| formula | symmetry | theory | remark | atomic volume [Å³ per atom] | experiment |
|---|---|---|---|---|---|
| FeBr2 | No. 12 | rVV10 | not the ground state | 25 | FeBr2 (P-3m1): volume = 25.63 Å³/atom (293 K, diffraction) |
| C6H8B2Se4 | No. 2 | HSE06+D3 | - | 15 | - |